DFT results

tantalum phosphide (TaP) (P-6m2) | DFT (r2SCAN) | volume per atom: 15.8 A^3/atom
HInO2 (Pmn2_1) | DFT-PBEsol | volume per atom: 9.8 A^3/atom; vs expt.: volume = 9.80 Å³/atom (diffraction)
half-Heusler lithium zinc arsenide, at 8 GPa | PBEsol+D3 | volume per atom: 15.0 A^3/atom
Ga4PAs3 (P-43m) | PET-OMAD-S (machine-learned potential) | volume per atom: 22.0 A^3/atom